First-principles data

crystal, symmetry, system, theory, remark, result, expt.
Re4Si7, Cm, -, HSE06, -, a-axis lattice constant 23.096 Å; cell length b 3.127 Å; cell length c 8.272 Å; lattice parameter β 92.85 deg, -
α-PtTi, -, -, revPBE, -, average volume per atom 15.9 A^3/atom, PtTi (Pm-3m): volume 16.26 Å³/atom (diffraction)
chalcopyrite GaAgSe2, -, -, LDA, -, c33 79.1 GPa; c44 25.9 GPa; c66 31.9 GPa, "C33 70.7 GPa (inelastic neutron scattering), C44 21.2 GPa (inelastic neutron scattering), C66 24.7 GPa (inelastic neutron scattering)"
berthierite (FeSb2S4), Pnma, -, LAK, -, spin moment at the Fe site 3.52 Bohr magnetons, -
rock-salt RbCl, Fm-3m, -, r²SCAN+D4, -, a-axis lattice constant 6.590 Å, "a = 6.58 Å (rock-salt, 298 K)"
CuFeS2, I-42d, -, r²SCAN+D3, D3 may have made this false, average volume per atom 17.7 A^3/atom, volume 18.22 Å³/atom (diffraction)
half-Heusler FeNbSb, -, -, PBE0, -, compression modulus 193 GPa, -
K2SiO3, P21/c, -, r²SCAN+D3, -, a-axis lattice constant 6.232 Å; cell length b 12.652 Å; cell length c 15.654 Å; lattice parameter β 107.46 deg, -
KY(TeO3)2, Pnma, on the r2SCAN structure, PBEsol-1/2, -, calculated direct gap Eg^dir 4.26 eV, -
rock-salt HfN, -, -, MS2, -, aggregate shear modulus 163 GPa; E_iso 413 GPa; aggregate Poisson's ratio 0.267; c11 646 GPa; c12 121 GPa; c13 121 GPa, "shear modulus 174 GPa (rock salt), Young's modulus 420 GPa (ceramic, 298 K, 5% porosity), Poisson's ratio 0.25 (cubic), C11 679 GPa (295 K, neutron scattering), C12 119 GPa (295 K, neutron scattering)"
3R-GaAgO2, -, -, B3LYP, -, average volume per atom 12.4 A^3/atom, "GaAgO2 (Pna21): volume 13.59 Å³/atom (293 K, diffraction)"
monoclinic WO3, No. 14, -, r²SCAN+rVV10, -, cohesive energy E_coh 6.57 eV atom⁻¹, cohesive energy 2439.8 kJ/mol (enthalpy of atomisation at 298.15 K)
AlI3, P21/c, -, LAK, -, a-axis lattice constant 9.753 Å; cell length b 6.193 Å; cell length c 12.101 Å; lattice parameter β 107.95 deg, -
V2CaO6, No. 12, -, HSE06, "it relaxed far from the starting structure; of the electrons alone, at long wavelengths", refractive index 1.81; birefringence 0.183, -
B1 BaSe, -, -, r²SCAN-L, -, long-wavelength transverse optical (TO) phonon frequency 107 cm^-1, zone-centre TO phonon 100 cm⁻¹
CeCoIn5, P4/mmm, -, r2SCAN, -, compression modulus 65 GPa, bulk modulus 72.8 GPa
alpha-SnS, -, -, RPBE, -, high-frequency relative permittivity 9.09, "electronic permittivity 14 (single crystal, along c, 300 K, oscillator fit to polarised far-infrared reflectivity)"
cubic UO2, -, -, revPBE+D3, -, compression modulus 204 GPa, "bulk modulus 213 GPa (ceramic, 298 K, extrapolated to zero porosity)"
A-type Pr2O3, P-3m1, -, HSEsol, 4f levels left out, calculated E_gap 5.14 eV, band gap 3.8 eV (hexagonal)
Mo10K3O30, No. 12, -, PBE+U, -, a-axis lattice constant 19.201 Å; cell length b 7.605 Å; cell length c 10.322 Å; lattice parameter β 120.42 deg, -
orthorhombic I, Cmce, -, BLYP, "it relaxed far from the starting structure; of the electrons alone, at long wavelengths", refractive index 2.13; birefringence 1.61, refractive index 3.34 (at 1800 nm)
hcp Er, -, -, AM05, 4f moments left out, magnetic moment 0.00 μB per atom, saturation moment per atom 9.1 μB
wurtzite ZnO, -, -, PBE0, without LO-TO splitting, ω_max(Γ) 552 cm^-1, "highest zone-centre phonon 552 cm⁻¹ (the silent B1 mode, at 10 K, by inelastic neutron scattering, on a single crystal)"
auricupride (AuCu3), -, -, r²SCAN+D4, -, a-axis lattice constant 3.719 Å, "a = 3.747 Å (L1_2, ordered)"
InBr, No. 63, -, r²SCANh, -, a-axis lattice constant 4.558 Å; cell length b 12.500 Å; cell length c 4.610 Å, "a = 4.46, b = 12.39, c = 4.73 Å (diffraction, on the paper's own axes)"
monticellite (MgCaSiO4), -, -, r²SCANh, -, ΔEf -3.24 eV atom⁻¹, formation enthalpy -3.349 eV/atom (298 K)
K2WO4, C2/m, -, BLYP, -, ΔEf -2.39 eV atom⁻¹, formation enthalpy -1580 kJ/mol (monoclinic)
inverse Heusler CoFe2Si, No. 216, -, OFR2, -, spin moment at the Fe site 2.67 Bohr magnetons; spin moment at the Co site 1.10 Bohr magnetons, -
pyrite FeS2, Pa-3, -, r²SCAN-L, -, magnetic moment 0.00 μB per atom, -
Sn5Ba, No. 191, -, LDA, -, ΔEf -0.36 eV atom⁻¹, -
α-Al2O3, No. 167, -, r²SCAN+rVV10, -, cohesive energy E_coh 6.58 eV atom⁻¹, "cohesive energy 6.342 eV per atom (hexagonal, 0 K)"
Ni3B2O6 kotoite, -, using the r²SCAN-D3 relaxed structure, HSE06, on the structure from r²SCAN+D3, high-frequency relative permittivity 3.62, -